DFT results

formula, space group, functional, average volume per atom [Å³/atom], measured
Ca₄GeP₄, P4₂/nmc, r2SCAN meta-GGA, 23.7, -
CaRu₂SiAs, I4mm, r2SCAN meta-GGA, 17.3, -
NiPt₂Cu₄, P1, r2SCAN meta-GGA, 12.6, -
La₂NiAu₃Ga₄, P-4m2, r2SCAN meta-GGA, 20.1, -
La4Mg, I4/m, r2SCAN meta-GGA, 34.2, -
NaLiThF₆, P4₂nm, r2SCAN meta-GGA, 14.6, -
TlNbF₆, R-3, r2SCAN meta-GGA, 19.3, -
CaPdAu₂, R-3m, r2SCAN meta-GGA, 19.9, -
C₁₄H₁₆FN₅O₃, P-1, r2SCAN+rVV10, 8.6, -
Sc2IrZn16, R3m, r2SCAN meta-GGA, 14.9, -
Y₃Pd₄Al₇, C2/m, r2SCAN meta-GGA, 18.3, -
Cr₅GeB₂, I4/mcm, r2SCAN meta-GGA, 10.9, -
K₄SnSb₂F₁₄, P-1, r2SCAN meta-GGA, 16.2, "volume = 16.50 Å³/atom (298 K, diffraction)"
C₂H₁₄F₄N₂O₂V, P-1, r2SCAN+U+rVV10, 7.7, "volume = 8.27 Å³/atom (125 K, diffraction)"
NaCeMgCl6, P-31c, r2SCAN+U, 27.0, -
VSn₂, I4/mcm, r2SCAN meta-GGA, 20.9, VSn2 (Fddd): volume = 20.24 Å³/atom (diffraction)
Ba₂RhZn₃, Fmmm, r2SCAN meta-GGA, 26.8, -
Mg₄IrPt₃, P4/mmm, r2SCAN meta-GGA, 15.2, -
Ce4C2Br5, Immm, r2SCAN+rVV10, 26.2, -
KLu₅Se₈, C2/m, r2SCAN+rVV10, 27.8, -
Y₄Mo₄O₁₁, Pbam, r2SCAN+U, 13.2, "volume = 12.54 Å³/atom (293 K, diffraction)"
rock-salt lutetium monoselenide, Fm-3m, r2SCAN meta-GGA, 22.0, volume = 21.67 Å³/atom (diffraction)
La₄P₂Br₃, P-3m1, r2SCAN+rVV10, 30.0, -
FePd₂Se₆, C2/m, r2SCAN+rVV10, 21.3, -
Ba₂Cu₂TeSF₂, P4mm, r2SCAN meta-GGA, 21.1, -
RbLa₂Br₇, Cmmm, r2SCAN+rVV10, 39.8, -
LaHfRh2, P4/mmm, r2SCAN meta-GGA, 19.8, -
Pt₅Bi₂, C2/c, r2SCAN meta-GGA, 19.8, -
Mn₂VAl, P4/mmm, r2SCAN meta-GGA, 14.0, -
Ba₈PdAs₂, C2/m, r2SCAN meta-GGA, 49.0, -
C12H12Cl2N2Pt, C2/c, r2SCAN+rVV10, 10.3, -
Sc₃V₃Ru₁₀B₄, Amm2, r2SCAN meta-GGA, 12.8, -